Computed values

NbTi3Si2Ge2 (space group Pmmm), +0.75% uniaxial strain along [010] by DFT (PBE) => theoretical Eg 0.00 eV
TiSi₃C₄ (space group P4̄m2), -1.2% uniaxial strain along [001] by optB86b-vdW => theoretical Eg 1.07 eV
Ti₃VO₈ (space group P4̄m2), +3% uniaxial strain along [001] by DFT (PBE) => theoretical Eg 0.00 eV
WSSe (space group P3m1) by HSE06@PBE => theoretical Eg 1.24 eV; vs experiment: WSSe (P3m1): optical gap = 1.84 eV (film, 1 layer, photoluminescence band centre)
In₄PAsSb₂ (space group R3m), -1.5% biaxial strain in the (0001) plane, other dimensions held by DFT (r2SCAN) => theoretical Eg 0.00 eV
LiLaPbP₂ (space group Pmmm), -2.25% biaxial strain in the (001) plane by MS2 => theoretical Eg 0.00 eV
Sn₂GeSi₃N₈ (space group Pm) by HSE06@PBE => theoretical Eg 3.39 eV
zinc blende BP (space group F4̄3m), -2% uniaxial strain along [110] by HSE06@PBE => theoretical Eg 1.76 eV; vs experiment: unstrained BP (F-43m): band gap = 2.1 eV (indirect)
GaScN₂ (space group P3m1) by GW (G₀W₀@PBEsol) => theoretical Eg 3.13 eV
CuTaS₃ (space group Pnma), +1.2% biaxial strain in the (001) plane by PBE0 => theoretical Eg 1.90 eV; vs experiment: unstrained CuTaS3 (Pnma): band gap = 1.24 eV (photoluminescence)
elpasolite Cs2LiYCl6 (space group Fm-3m) by HSE06@PBE => theoretical Eg 6.56 eV; vs experiment: band gap = 7.5 eV (estimate from optical spectroscopy)
Si₂GeO₆ (space group C2), +2.4% biaxial strain in the (001) plane by GW (G₀W₀@PBE) => theoretical Eg 7.88 eV